Q: What does PBEsol give for GaAlP2 (I-42d)?
A: The hole mass (harmonic mean over directions) is 0.276 m_e, the shear modulus (Hill average) is 49.10 GPa, the Young's modulus (Hill average) is 123.7 GPa, the elastic constant C11 is 130.9 GPa and the elastic constant C12 is 63.35 GPa.

Q: What does optB88-vdW give for Cs₂I₆Sn double perovskite?
A: The bulk modulus is 14 GPa.

Task: estimate the LDA result for rock-salt PbSe.
Answer: volume 28.2 Å³/atom
Measurements on it find a volume of 28.71 Å³/atom (diffraction).

Q: What does LDA give for cubic BaCl₂ (No. 225)?
A: The hole mass (harmonic mean over directions) is 1.056 m_e.

Q: What does revPBE give for B11 ZrAg (P4/nmm)?
A: The density of states within about 0.2 eV of the Fermi level is 0.556 states/eV per atom and the mean Fermi velocity is 5.004 10⁵ m/s.

Task: estimate the r2SCAN result for VZn3 (Pm-3m) (at 4 GPa).
Answer: density of states within about 0.2 eV of the Fermi level 0.441 states/eV per atom and mean Fermi velocity 3.992 10⁵ m/s

Task: estimate the PBEsol result for GaSb (ε_biax = +1.2% in the (001) plane).
Answer: shear modulus (Hill average) 30.68 GPa, Young's modulus (Hill average) 76.12 GPa, energy relative to the unstrained cell 1.769 meV/atom, mean in-plane stress, positive in tension 0.936 GPa, Poisson's ratio (Hill average) 0.241 and longitudinal speed of sound in a polycrystal 4.040 km/s
Experimentally, unstrained GaSb (F-43m) has a shear modulus of 34 GPa (polycrystal, 298 K) and a longitudinal speed of sound of 4.26 km/s (298 K). Experimentally, unstrained GaSb (sphalerite, F-43m) has a Poisson's ratio of 0.3. Experimentally, unstrained GaSb (zincblende, F-43m) has a Young's modulus of 88 GPa (isotropic polycrystal average).

Task: estimate the GFN1-xTB (tight binding) result for InP (uniaxial strain ε = -2% along [111]).
Answer: volume 26.4 Å³/atom
When unstrained InP (F-43m) is measured, the volume is 25.41 Å³/atom (diffraction).